Simulation summary

According to r²SCAN, Ni3Nb (#194) has a volume of 12.0 Å³ per atom. Experiment gives Ni3Nb (Pmmn) a volume of 12.44 Å³/atom (diffraction). At the r²SCAN level, a Sb(Al)⁰ center (next to 4 Sb) in Al4Ga2AsSb5 (#5) (periodic cell with 36 atoms) shows a net spin moment of the cell of 0.000 μB and a largest spin moment on one atom of 0.000 μB.